Computed values

[GFN1-xTB (tight binding)] CuPt-ordered GaAlAs2 (remark: without LO-TO splitting): highest-frequency Γ mode without LO–TO splitting = 322 cm⁻¹
[PBE] Re (space group #194) (remark: without LO-TO splitting): highest-frequency Γ mode without LO–TO splitting = 171 cm⁻¹
[PBE] Cu3Cl2Br (space group #139) (remark: without LO-TO splitting): highest-frequency Γ mode without LO–TO splitting = 187 cm⁻¹
[PBE] CdMnS2 (space group #156) (remark: not the ground state; without LO-TO splitting): highest-frequency Γ mode without LO–TO splitting = 291 cm⁻¹
[PBEsol] Cu2GaAlO4 (space group #164) (remark: without LO-TO splitting): highest-frequency Γ mode without LO–TO splitting = 775 cm⁻¹
[LDA] LaGa2 (space group #191) (remark: without LO-TO splitting): highest-frequency Γ mode without LO–TO splitting = 254 cm⁻¹
[PBE] HfTiO4 (space group I-4m2) (remark: without LO-TO splitting): highest-frequency Γ mode without LO–TO splitting = 660 cm⁻¹
[MACE-MPA-0 (machine-learned potential)] NiCuAl2 (space group #123) (remark: without LO-TO splitting): highest-frequency Γ mode without LO–TO splitting = 328 cm⁻¹
[r2SCAN] SrAg2Si2 (space group #139), +3% biaxial strain in the (001) plane (remark: without LO-TO splitting): highest-frequency Γ mode without LO–TO splitting = 400 cm⁻¹
[MACE-MPA-0 (machine-learned potential)] Cd2Sc2AlGaO8 (space group #6) (remark: without LO-TO splitting): highest-frequency Γ mode without LO–TO splitting = 639 cm⁻¹
[MACE-MPA-0 (machine-learned potential)] Al6N5Sb (space group #8) (remark: without LO-TO splitting): highest-frequency Γ mode without LO–TO splitting = 740 cm⁻¹
[PET-MAD-S 1.6+D3(BJ) (machine-learned potential)] HfSSe (space group #156) (remark: without LO-TO splitting): highest-frequency Γ mode without LO–TO splitting = 302 cm⁻¹
[SevenNet-0 (machine-learned potential)] InGaS3 (space group #161) (remark: without LO-TO splitting): highest-frequency Γ mode without LO–TO splitting = 330 cm⁻¹
[PBE] Al2AsSb (space group #115) (remark: without LO-TO splitting): highest-frequency Γ mode without LO–TO splitting = 348 cm⁻¹
[PBEsol] zincblende GaSb (remark: without LO-TO splitting): highest-frequency Γ mode without LO–TO splitting = 220 cm⁻¹ [experiment: highest zone-centre phonon 225.6 cm⁻¹ (zinc blende, Raman scattering)]
[PBE+D3(BJ)] Mo2SeTe3 (space group P3m1), +1% uniaxial strain along [11-20] (remark: without LO-TO splitting): highest-frequency Γ mode without LO–TO splitting = 313 cm⁻¹
[PET-OMAD-S (machine-learned potential)] TiSnS4 (space group #74) (remark: without LO-TO splitting): highest-frequency Γ mode without LO–TO splitting = 348 cm⁻¹
[MACE-MPA-0+D3(BJ) (machine-learned potential)] InScO3 (space group P63/mmc) (remark: without LO-TO splitting): highest-frequency Γ mode without LO–TO splitting = 588 cm⁻¹
[MACE-MPA-0 (machine-learned potential)] IrPtCuAl3 (space group #99) (remark: without LO-TO splitting): highest-frequency Γ mode without LO–TO splitting = 345 cm⁻¹
[PBEsol] Cs2K3CuO2Te (space group #115) (remark: without LO-TO splitting): highest-frequency Γ mode without LO–TO splitting = 615 cm⁻¹
[PBEsol] rocksalt SrTe, +1.5% biaxial strain in the (001) plane (remark: without LO-TO splitting): highest-frequency Γ mode without LO–TO splitting = 125 cm⁻¹
[EAM (force field)] FeNi5 (space group #164) (remark: without LO-TO splitting): highest-frequency Γ mode without LO–TO splitting = 432 cm⁻¹
[PBE+D3(BJ)] In2SeS (space group #6), -3% uniaxial strain along [100] (remark: without LO-TO splitting): highest-frequency Γ mode without LO–TO splitting = 287 cm⁻¹
[PET-OMat-S (machine-learned potential)] CdBr2, sheet (remark: without LO-TO splitting): highest-frequency Γ mode without LO–TO splitting = 167 cm⁻¹